SrSbO3 (C2/m) by MACE-MPA-0 (machine-learned potential) => cell volume per atom 15 Å^3/atom
ZrCrSb (Pnma), +0.8% uniaxial strain parallel to [010] by r²SCAN => cell volume per atom 20 Å^3/atom
CoMnF6 (R-3) by r²SCAN => cell volume per atom 11 Å^3/atom
Fe3Co3Pd4 (P3m1) by EAM (force field) => cell volume per atom 13 Å^3/atom
Cr2Fe (P-3m1) by PET-OMat-S (machine-learned potential) => cell volume per atom 11 Å^3/atom
MgTe (P42/mnm) by HSE06 => cell volume per atom 35 Å^3/atom; vs lab value: MgTe (P63mc): volume = 33.00 Å³/atom (diffraction)
CdAlInS2Te2 (C2) by r²SCAN => cell volume per atom 30 Å^3/atom
Pt2Pd3Si4 (P3m1), at p = 5 GPa by GGA-PBEsol => cell volume per atom 15 Å^3/atom
dhcp Co by MS0 => cell volume per atom 11 Å^3/atom; vs lab value: Co (Fm-3m): volume = 11.17 Å³/atom (diffraction)
ZrGeO4 (P4/nbm), +1% biaxial strain in the (001) plane by r²SCAN => cell volume per atom 10 Å^3/atom; vs lab value: unstrained ZrGeO4 (I41/a): volume = 10.41 Å³/atom (diffraction)
Hf5Co (Cmmm) by GGA-PBEsol => cell volume per atom 19 Å^3/atom
BaSrAg2Au2Sn2Se8 (P2) by r²SCAN => cell volume per atom 29 Å^3/atom